formula	space group	case	functional	remark	result	experimental value
Ba3As5PN8O6	P1	-	SevenNet-0 (machine-learned potential)	-	volume 15 Å³/atom	-
BaSrSTe	R3m	-	DFT (PBEsol)	-	volume 34 Å³/atom	-
NbAl	P21/m	-	HSE06 hybrid DFT	-	density of states within about 0.2 eV of the Fermi level 0.368 states/eV per atom; mean Fermi velocity 5.749 10⁵ m/s	-
tetragonal AgZn2AlSe4	I-42m	-	r²SCAN+D3(BJ)	-	energy of formation -0.8 eV/atom	-
orthorhombic Ta2Pb2CGe3	Pmm2	-	DFT (PBEsol)	-	lowest optical phonon at the zone centre (negative if imaginary) -97.75 cm⁻¹	-
trigonal CaAl2Ge2	P-3m1	-	DFT (PBEsol)	-	volume 21 Å³/atom	volume 21.68 Å³/atom (293 K, diffraction)
tetragonal BeZnS2	P-4m2	pressure: 3 GPa	GW (G0W0 from PBE)	-	calculated smallest direct gap 4.358 eV	-
orthorhombic NbPt2	Immm	-	TM	-	density of states within about 0.2 eV of the Fermi level 0.533 states/eV per atom; mean Fermi velocity 6.243 10⁵ m/s	-
tetragonal AgZn2InO4	I-42m	-	HSE06 hybrid DFT	-	volume 14 Å³/atom	-
monoclinic NbTeS4	C2/m	-	r²SCAN+rVV10	doubtful: it includes the strain energy of another functional's geometry	energy of formation -0.5 eV/atom	-
hexagonal SrBaNI	P-6m2	-	DFT (PBEsol)	-	static permittivity 22	-
triclinic Be2Zn3CdSe3STe2	P1	-	r2SCAN meta-GGA	-	mean distance from S to its 4 nearest neighbours 2.322 Å	-
tetragonal W2Ru3Al	P4/mmm	in the unit cell of Ti2Ru3Al	HSE06 hybrid DFT	-	density of states within about 0.2 eV of the Fermi level 0.683 states/eV per atom	-
trigonal CsKPbF6	P3m1	-	HSE06 hybrid DFT	-	calculated smallest direct gap 5.676 eV	-
trigonal Lu3YO6	P3m1	in the unit cell of La3YO6	r2SCAN meta-GGA	-	calculated band gap 3.6 eV	-
Hf4CN3	Pmmm	-	TM	-	density of states within about 0.2 eV of the Fermi level 0.286 states/eV per atom	-